Calculated properties

- InAl2Co3Ir3Hf3 (Imm2, No. 44): SevenNet-0 (machine-learned potential) transverse elastic wave velocity in the polycrystal 1.324 km/s, Debye temperature ΘD from the average sound velocity 180.1 K
- MoSi2-type AlCr2, point defect Ge_Al, 1/9 substitution: r²SCAN+rVV10 ΔE_sub 0.2 eV
- BaYCuNiO5 (P4mm), neutral O interstitial, 36-atom cell: HSE near-Fermi-level density of states (DOS, window half-width ≈ 0.4 eV) 0.172 states/eV per atom
- In5N2PAs2 (Imm2), (100) surface, 7.8 Å film: r²SCAN CBM depth below vacuum 4.3 eV
- MoNbV2S8 (Imm2, No. 44), point defect Cd_V, 1/4 substitution: r²SCAN+D3(BJ) near-Fermi-level density of states (DOS, window half-width ≈ 0.4 eV) 0.487 states/eV per atom, DOS spin polarization near EF 23.04 %, net spin magnetisation per cell 2.448 μ_B, largest on-site spin moment 1.064 μ_B
- ullmannite-type IrSbSe (P213, No. 198): GGA-PBEsol ΔHf -0.5 eV/atom
- VZrHfN3 (Imm2, No. 44), (010) facet, thickness t = 8.9 Å: HSE (remark: doubtful) DOS spin polarization near EF -61.40 %
- AlCo8Nb2Ti (Fmm2, No. 42): SevenNet-0 (machine-learned potential) ΔHf -0.3 eV/atom
- Al2InSc3N6 (P-3m1, No. 164): AK13 theoretical widest band gap in the vicinity of the Fermi level 1.792 eV, theoretical occupied-unoccupied gap 1.792 eV
- CoRuTaMg (F-43m, No. 216), point defect Ir_Co, 1/8 substitution: HSE near-Fermi-level density of states (DOS, window half-width ≈ 0.4 eV) 0.112 states/eV per atom
- bcc elemental tantalum, point defect Re_Ta, 1/32 substitution: r²SCAN ΔE_sub -1.1 eV
- BaAl2Ti2O8 (P-3), (10-11) surface, 4.1 Å film: GGA-PBEsol surface energy σ 0.8 J/m²
- V3K2RbCl18 (Imm2, No. 44): SevenNet-0 (machine-learned potential) transverse elastic wave velocity in the polycrystal 1.037 km/s, Debye temperature ΘD from the average sound velocity 110.8 K
- α-P3N5 (C2/c), As substituting for P (site 2 of 2), 16.7% As: HSE unit-cell parameter a 8.220 angstrom, length of lattice vector b 5.922 angstrom, c 9.229 angstrom, ⟨d⟩ from the doped site to its 4 NNs 1.763 angstrom, ΔV/V (per-atom volumes) 2.517 %
- gallium mononitride, point defect Be_Ga, 1/18 substitution: r²SCAN unit-cell parameter a 3.162 angstrom, c 5.159 angstrom, ⟨d⟩ from the doped site to its 4 NNs 1.820 angstrom, ΔV/V (per-atom volumes) -1.797 %
- NiPt2Ru3 (P3m1, No. 156), (11-20) facet, thickness t = 8.1 Å: HSE WF 4.8 eV
- Au2In2SnBi (R3m), neutral In-on-Au antisite (next to 1 Bi, 6 In and 1 Sn), 24-atom cell: r²SCAN near-Fermi-level density of states (DOS, window half-width ≈ 0.4 eV) 0.395 states/eV per atom
- La-438 (I4/mmm, No. 139), point defect Ge_Ni (site 1 of 2), 1/6 substitution: GGA-PBEsol (remark: doubtful: the cells may be in different spin or electronic states, so their differences needn't come from the stated change) ΔE_sub -0.1 eV
- ordered In0.25Al0.375Ga0.375P0.75Sb0.25 (Cm, No. 8): vdW-DF2 theoretical bandgap energy 0.0 eV
- MoCu2Se4 (I-42m, No. 121): HSE (remark: doubtful: it includes the strain energy of another functional's geometry) ΔHf -0.4 eV/atom
- Zn3CuSn3SiP8 (C2): r²SCAN near-Fermi-level density of states (DOS, window half-width ≈ 0.4 eV) 0.229 states/eV per atom, alloy formation enthalpy from the C2 parent compounds Zn4Sn3SiP8 and Cu4Sn3SiP8 7.311 meV per atom
- lead metastannate (R-3, No. 148), point defect Bi_Sn, 1/8 substitution: HSE theoretical widest band gap in the vicinity of the Fermi level 1.615 eV, theoretical occupied-unoccupied gap 1.098 eV, net spin magnetisation per cell 1 μ_B, largest on-site spin moment 0.165 μ_B; vs experiment: undoped PbSnO3 (Fd-3m): band gap = 2.8 eV (powder, UV-vis diffuse reflectance)
- ZrTi3Co4Ni4Zn4 (I222): r²SCAN (remark: doubtful: the cell and its end members may not have kept one structure) alloy formation enthalpy from the I-4m2 parent compounds TiCoNiZn and ZrCoNiZn 6.999 meV per atom
- Al2Zn3Pd2 (C2/m, No. 12), (100) facet, thickness t = 8.7 Å: r²SCAN mean nearest-neighbour (NN) spacing 2.597 angstrom, extent of the slab's atomic coordinates along the surface normal 8.033 angstrom, minimum atomic pair distance r_min 2.554 angstrom